Simulation summary

GGA-PBE run on LuV₄P₂ (P4₂/mnm, #136) finished: largest local magnetic moment (spin contribution) = 0.000 μ_B
GGA-PBEsol run on corundum V₂O₃, at 2 GPa finished: largest local magnetic moment (spin contribution) = 1.008 μ_B [measured: V2O3 (R-3c) at ambient pressure: ordered moment 1.2 μB (for V)]
GGA-PBEsol run on BaSrFeBiO₆ (F4̄3m, #216), at 8 GPa (remark: not the ground state) finished: largest local magnetic moment (spin contribution) = 2.229 μ_B
PBE+U run on Gd4HfSb9 (P4/n) finished: largest local magnetic moment (spin contribution) = 6.930 μ_B
r2SCAN meta-GGA run on Pt3Ni4 (C2/m), spins alternating (010) planes finished: largest local magnetic moment (spin contribution) = 0.909 μ_B
r2SCAN meta-GGA run on NaYCr₂O₆ (Pmn2₁, #31) finished: largest local magnetic moment (spin contribution) = 2.110 μ_B
r2SCAN meta-GGA run on SnB₂CrO₆ (P1̄, #2) finished: largest local magnetic moment (spin contribution) = 2.940 μ_B
GGA-PBEsol run on CoCdCr₄O₈ (F4̄3m, #216), on the lattice of CoZnCr4O8 finished: largest local magnetic moment (spin contribution) = 2.831 μ_B
r2SCAN meta-GGA run on CsMnAsO₄ (Pnma, #62) finished: largest local magnetic moment (spin contribution) = 4.490 μ_B
HSE06 hybrid DFT run on CdMnCl4, sheet, +2% uniaxial strain in its plane, at right angles to a shortest lattice vector, other dimensions held finished: largest local magnetic moment (spin contribution) = 4.574 μ_B
HSE06 hybrid DFT run on Cr2OTeI2 (Pmm2) finished: largest local magnetic moment (spin contribution) = 3.500 μ_B
GGA-PBE run on CuAu-type NiPt (remark: doubtful) finished: largest local magnetic moment (spin contribution) = 0.738 μ_B, ΔE relative to the CuPt-type structure = -40.27 meV/atom [measured: Ni0.5Pt0.5 (alloy, Fm-3m): ordered moment 0.28 μB (for Ni, magnetic diffuse neutron scattering)]
r2SCAN meta-GGA run on NaMnTi₂F₁₁ (C2/m, #12) finished: largest local magnetic moment (spin contribution) = 4.610 μ_B
mBJ run on MnSO₄ (Cmcm, #63), spins alternating (001) planes finished: largest local magnetic moment (spin contribution) = 4.632 μ_B [measured: MnSO4 (Cmcm): ordered moment 4.8 μB (for Mn, at 4.2 K, by neutron diffraction, on a polycrystal)]
PBE+U run on EuHfS₃ (Pnma, #62) finished: largest local magnetic moment (spin contribution) = 6.720 μ_B
GGA-PBEsol run on La₄Ni₃O₁₀ (I4/mmm, #139) (remark: doubtful) finished: largest local magnetic moment (spin contribution) = 0.110 μ_B
HSE06 hybrid DFT run on rock salt NdTe finished: largest local magnetic moment (spin contribution) = 3.019 μ_B [measured: ordered moment 1.1 μB (cubic, for Nd, 4.2 K)]
r2SCAN meta-GGA run on spinel Sc₂MnS₄, +1.6% uniaxial strain along [001] finished: largest local magnetic moment (spin contribution) = 4.369 μ_B [measured: unstrained Sc2MnS4 (cubic spinel, Fd-3m): ordered moment 5.27 μB (single crystal, for Mn, 1.38 K, single-crystal neutron diffraction refinement)]
GGA-PBE run on ScNi₆Si₆ (P6/mmm, #191) finished: largest local magnetic moment (spin contribution) = 0.000 μ_B
GGA-PBE run on HfCo₃B₄ (P6₃/m, #176) finished: largest local magnetic moment (spin contribution) = 0.000 μ_B
HSE06 hybrid DFT run on La₃TiO₆ (Pm, #6) finished: largest local magnetic moment (spin contribution) = 0.735 μ_B
MS2 run on NdOCl (P4/nmm), +1.5% uniaxial strain along [100] finished: largest local magnetic moment (spin contribution) = 2.639 μ_B
GGA-PBE run on Y2FeAlO6 (P4/mmm), on the lattice of La2FeAlO6 (remark: doubtful) finished: largest local magnetic moment (spin contribution) = 2.139 μ_B
GGA-PBEsol run on FeOCl (P2/c) finished: largest local magnetic moment (spin contribution) = 3.576 μ_B